orthorhombic ordered Ge0.25Si0.75 [No. 42], -0.5% uniaxial deformation along [001] / GFN1-xTB (tight binding) (remark: without LO-TO splitting) / maximum zone-center phonon frequency (no LO-TO splitting): 448 1/cm [experiment: Ge0.25Si0.75 (diamond-type random alloy, Fd-3m): highest zone-centre phonon 502 cm⁻¹ (film, 300 K, Raman scattering)]
InSc2BN4 [Cm], +1.5% biaxial strain in the (010) plane / DFT-PBEsol (remark: without LO-TO splitting) / maximum zone-center phonon frequency (no LO-TO splitting): 981 1/cm
hexagonal-diamond Ge [P63/mmc], +3.6% biaxial strain in the (0001) plane / DFT (LDA) (remark: without LO-TO splitting) / maximum zone-center phonon frequency (no LO-TO splitting): 285 1/cm [experiment: unstrained Ge (4-layer polytype, P63/mmc): highest zone-centre phonon 299 cm⁻¹ (powder, Raman)]
cubic BiSnLi [No. 216] / optB88-vdW (remark: without LO-TO splitting) / maximum zone-center phonon frequency (no LO-TO splitting): 165 1/cm
InSbSe3 [R3m], -0.75% biaxial strain in the (0001) plane / MACE-MPA-0+D3(BJ) (machine-learned potential) (remark: without LO-TO splitting) / maximum zone-center phonon frequency (no LO-TO splitting): 220 1/cm
rhombohedral YScO3 [No. 161], fixed ScBiO3 cell / DFT-PBEsol (remark: without LO-TO splitting) / maximum zone-center phonon frequency (no LO-TO splitting): 576 1/cm
rhombohedral antimony telluride [No. 166], +2% biaxial strain in (0001), no Poisson relaxation / PBE+D3(BJ) (remark: without LO-TO splitting) / maximum zone-center phonon frequency (no LO-TO splitting): 160 1/cm [experiment: unstrained Sb2Te3 (rhombohedral, R-3m): highest zone-centre phonon 165 cm⁻¹ (Raman spectroscopy)]
hexagonal tungsten dinitride [No. 187], -1% uniaxial deformation along [1-100] / DFT-r2SCAN (remark: without LO-TO splitting) / maximum zone-center phonon frequency (no LO-TO splitting): 1087 1/cm
orthorhombic ordered W0.5Mo0.5Se3 [No. 38] / rVV10 (remark: without LO-TO splitting) / maximum zone-center phonon frequency (no LO-TO splitting): 334 1/cm
1T-tin diselenide, +3% strain along [1-100], no Poisson relaxation / SevenNet-0+D3(BJ) (machine-learned potential) (remark: without LO-TO splitting) / maximum zone-center phonon frequency (no LO-TO splitting): 188 1/cm
monoclinic Ni8PtFe3 [No. 12] / MACE-MPA-0 (machine-learned potential) (remark: without LO-TO splitting) / maximum zone-center phonon frequency (no LO-TO splitting): 279 1/cm
monoclinic ordered RuSn0.5Si0.5 [No. 4] / MACE-MPA-0 (machine-learned potential) (remark: without LO-TO splitting) / maximum zone-center phonon frequency (no LO-TO splitting): 355 1/cm